Simulation summary

formula, symmetry, case, measured, method, remark, result
Sc4IrNi2Zn, R-3m, -1.5% uniaxial strain along [1-100], -, MACE-MPA-0 (machine-learned potential), -, "energy relative to the unstrained cell 1.523 meV/atom; uniaxial stress, positive in tension -1.942 GPa"
SnCuLiMgSTe₃, #1, -, -, evGW@r²SCAN, -, onset of strong absorption (10 per μm) 2.144 eV; reflectance at 589 nm 28.54 %; refractive index at 589 nm 3.238; extinction coefficient at 589 nm 0.404; refractive index at 193 nm 2.418; extinction coefficient at 193 nm 1.901
NbTi₂ZrN₄, #160, -, -, r2SCAN, -, energy of formation -1.75 eV/atom
ZrTiPd2, P4/mmm, -1.5% biaxial strain in the (001) plane, -, PBEsol, -, volume 16.4 Å³/atom
Bi₂Cd₆Ti₁₅As, #69, -, -, HSE06, -, density of states within about 0.4 eV of the Fermi level 0.567 states/eV per atom
Cu₂W₃Ta, #65, uniaxial strain ε = -3% along [010], -, r2SCAN, -, computed band gap 0.00 eV
Zn₂Ag₃CuSr₄, #8, -, -, SG4, -, density of states within about 0.2 eV of the Fermi level 0.516 states/eV per atom
V₂MgO₅, #63, uniaxial strain ε = +1.2% along [001], -, r2SCAN, -, volume 12.7 Å³/atom
Mn₃VSe₆, #148, -1.6% (0001) biaxial strain, -, r2SCAN, -, net moment 1.40 μB/atom
GaAl2B2P5, R3m, on the lattice of GaAl2B2As5, -, GW (G0W0@r²SCAN), -, computed smallest direct gap 1.623 eV; median energy of the optical transitions 5.540 eV
CoCsS₂, #71, -, -, PBEsol, -, net moment 0.14 μB/atom
SrAuZn2Ga, I4mm, -, -, r2SCAN, -, bulk modulus 68 GPa
SnHf₂S₄Te₂, #156, -1.6% (0001) biaxial strain, -, rev-vdW-DF2, -, "density of states within about 0.2 eV of the Fermi level 0.361 states/eV per atom; energy relative to the unstrained cell 5.108 meV/atom; mean in-plane stress, positive in tension -1.674 GPa"
Cr₂CoSe₄, #12, -, -, PBEsol, -, density of states within about 0.2 eV of the Fermi level 0.495 states/eV per atom; spin polarisation near the Fermi level 32.74 %; largest spin moment on one atom 2.818 μB
C₂Cl₄N₃P, #63, under 8 GPa pressure, -, rVV10, -, computed smallest direct gap 3.086 eV
Fe₃Cr, #123, -, -, PBEsol, -, computed band gap 0.00 eV
Hf3NiP, Cmcm, -, -, WC, doubtful: it includes the strain energy of another functional's geometry, energy of formation -0.70 eV/atom
cubic perovskite TiSrO₃, -, under +3% shear between [001] and [110], "TiSrO3 (Pm-3m): electron mass 1.5 mₑ (a cyclotron mass, at a low temperature, by quantum oscillations, on electron-doped single crystals)", OFR2, -, mean electron mass 0.57 m_e
AlCuSSe, #5, -, -, PBEsol, doubtful: it relaxed to a cell whose proportions differ from the given one's by over 8%, volume 19.6 Å³/atom
Mg2TeS5, C2/c, -, -, r2SCAN, -, density 3.187 g/cm³; mean distance to the nearest neighbour 2.397 Å; lattice constant a 12.09 Å; lattice constant b 6.686 Å; lattice constant c 8.871 Å; β of the conventional cell 102.1 °
CrNb₇, #139, -, -, MACE-MPA-0 (machine-learned potential), -, shear modulus (Hill average) 17.90 GPa; Young's modulus (Hill average) 51.99 GPa; elastic constant C11 214.4 GPa; elastic constant C12 199.0 GPa; elastic constant C13 127.8 GPa; elastic constant C33 288.1 GPa
Cu₂LaCaSi₄, #38, -, -, N12, -, volume 17.2 Å³/atom
MgBe₄Te₅, #119, -, -, PBEsol0, -, onset of strong absorption (10 per μm) 4.786 eV; reflectance at 589 nm 18.73 %; refractive index at 589 nm 2.526; extinction coefficient at 589 nm 0.000; refractive index at 193 nm 3.550; extinction coefficient at 193 nm 2.964
CH₂ClI, #33, under 2 GPa pressure, -, rVV10, -, computed band gap 2.83 eV
Cu₂SrO₃, #65, uniaxial strain ε = -1.5% along [001], -, PBEsol+DMFT, -, largest lasting moment of a d shell in the paramagnet 0.797 μB; largest instantaneous moment of a d shell 0.921 μB
Nb₅Si₃, #140, under 4 GPa pressure, Nb5Si3 (I4/mcm) at ambient pressure: volume 16.03 Å³/atom (diffraction), HSE06, -, volume 15.6 Å³/atom
BiS₂, #12, under 1 GPa pressure, -, HSE06, -, lattice constant a 15.74 Å; lattice constant b 4.012 Å; lattice constant c 11.45 Å; density 6.309 g/cm³; mean distance to the nearest neighbour 2.410 Å; shortest distance from S to its first shell of neighbours 2.041 Å
In₃Ga₂NiLu₃, #189, -, -, r2SCAN, -, density 9.616 g/cm³; mean distance to the nearest neighbour 2.781 Å; lattice constant a 7.075 Å; lattice constant c 4.252 Å; mean distance from the In site to its 6 nearest neighbours 2.823 Å
NaCdCl3, R-3, on the lattice of NaCdBr3, -, HSE06, doubtful, hole mass (harmonic mean over directions) 2.773 m_e
MgPtGa, I4mm, -, -, PBEsol, -, energy of formation -0.62 eV/atom
NiCoGe₂, #11, -, -, TM, -, computed band gap 0.00 eV
Pt₃Co₃MoTi, #115, -1.5% (001) biaxial strain, -, PBEsol+DMFT, -, largest lasting moment of a d shell in the paramagnet 0.872 μB; largest instantaneous moment of a d shell 1.782 μB; mass enhancement of the quasiparticles 1.834